{"formula": "F9 K3 Ni2", "sg": "P6_3/mmc", "xc": "PBE+U", "largest spin moment on one atom [μB]": 2.290}
{"formula": "Cr3 O9 Pb2 Sr1", "sg": "Fmm2", "xc": "PBE+U", "largest spin moment on one atom [μB]": 2.850}
{"formula": "LiPbNiF6", "sg": "P-31c", "xc": "r2SCAN", "largest spin moment on one atom [μB]": 1.660}
{"formula": "CaLa2FeO6", "sg": "R-3", "case": "+1% uniaxial strain along [0001], other dimensions held", "xc": "PBEsol", "largest spin moment on one atom [μB]": 1.734, "energy relative to the unstrained cell [meV/atom]": 0.737, "uniaxial stress, positive in tension [GPa]": 2.191}
{"formula": "Fe3 O13 Ta4", "sg": "Cm", "xc": "PBE+U", "largest spin moment on one atom [μB]": 3.700}
{"formula": "Li4VCr3O8", "sg": "C2", "xc": "r2SCAN", "largest spin moment on one atom [μB]": 2.820}
{"formula": "chromium thiobromide", "sg": "Pmmn", "xc": "r2SCAN", "largest spin moment on one atom [μB]": 3.053, "lab value": "ordered moment 3.09 μB (orthorhombic FeOCl-type, for Cr, 1.8 K, neutron powder diffraction)"}
{"formula": "Hf2 O8 V1 Zr1", "sg": "Pmm2", "case": "on the lattice of Hf2ZrNbO8", "xc": "PBE+U", "largest spin moment on one atom [μB]": 1.086}